{"formula": "Zn4HgS2Te3", "sg": "Cm", "xc": "r2SCAN meta-GGA", "average electron effective mass [mₑ]": 0.12}
{"formula": "Ge2SnSeTe2", "sg": "Immm", "xc": "PET-OMat-S (machine-learned potential)", "VRH shear modulus G [GPa]": 20.89, "VRH-averaged elastic modulus E [GPa]": 54.28, "Poisson's ratio (Voigt–Reuss–Hill average)": 0.299, "polycrystalline longitudinal elastic wave velocity v_l [km s⁻¹]": 3.471, "transverse elastic wave velocity in the polycrystal [km s⁻¹]": 1.858, "elastic Debye temperature θ_D [K]": 205.0}
{"formula": "ordered AlSe0.5S0.5", "sg": "P2/m", "xc": "HLE16", "mean high-frequency relative permittivity": 5.087, "direction-averaged n(0)": 2.255}
{"formula": "In2Se5", "sg": "Cc", "xc": "MACE-MPA-0+D3(BJ) (machine-learned potential)", "heat of formation [eV atom⁻¹]": -0.37}
{"formula": "Zn4Pd6SnPb", "sg": "C2/m", "xc": "DFT (PBEsol)", "heat of formation [eV atom⁻¹]": -0.43}
{"formula": "CdHg2ZnTe4", "sg": "I-4", "xc": "SevenNet-l3i5 (machine-learned potential)", "VRH shear modulus G [GPa]": 13.61, "VRH-averaged elastic modulus E [GPa]": 36.25, "second-order elastic constant C11 [GPa]": 46.02, "second-order elastic constant C12 [GPa]": 30.44, "second-order elastic constant C13 [GPa]": 31.07, "second-order elastic constant C33 [GPa]": 46.58}
{"formula": "W2CoPt4Cu", "sg": "P4/mmm", "xc": "PBEsol+DMFT", "largest persistent d-electron local moment in the paramagnet [Bohr magnetons]": 0.680, "max. instantaneous d moment [Bohr magnetons]": 1.575, "ratio of the quasiparticle effective mass to the band mass": 1.262}
{"formula": "hexagonal ZrO", "sg": "P-62m", "case": "at 5 GPa", "xc": "DFT (PBEsol)", "cell volume per atom [Å3/atom]": 12.3, "observed": "ZrO (Fm-3m) at ambient pressure: volume = 12.33 Å³/atom (diffraction)"}
{"formula": "MoRu5Si4", "sg": "P4/mmm", "xc": "SevenNet-0 (machine-learned potential)", "cell volume per atom [Å3/atom]": 13.2}
{"formula": "MgPb3SnTe5", "sg": "R-3m", "case": "R3m order with 14% unlike pairs", "xc": "GAM", "remark": "doubtful: it includes the strain energy of another functional's geometry", "energy relative to the R3m ordering with 29% unlike pairs [meV atom⁻¹]": 3.331}
{"formula": "CmSe2", "sg": "P4/nmm", "xc": "HISS", "total magnetic moment per atom [μB/atom]": 2.29}
{"formula": "Hf2InN", "sg": "P63/mmc", "xc": "DFT-LDA", "electronic DOS in a window of about ±0.2 eV centered on the Fermi energy [states/eV per atom]": 0.361}